{"compound": "ZnHgCdMgO4", "space_group": "Cm, No. 8", "method": "DFT-PBEsol", "volume [Å³ per atom]": 14.0}
{"compound": "LuMoO4Br", "space_group": "P-1", "method": "DFT (r2SCAN)", "volume [Å³ per atom]": 17.2}
{"compound": "ordered Mg0.75Zn0.25O", "space_group": "Pm-3m, No. 221", "system": "(001)-plane biaxial strain: +1%", "method": "PET-MAD-S 1.6 (machine-learned potential)", "volume [Å³ per atom]": 9.5}
{"compound": "CuAl2-type NiTa2", "method": "BEEF-vdW", "volume [Å³ per atom]": 15.8, "experiment": "volume = 15.69 Å³/atom (diffraction)"}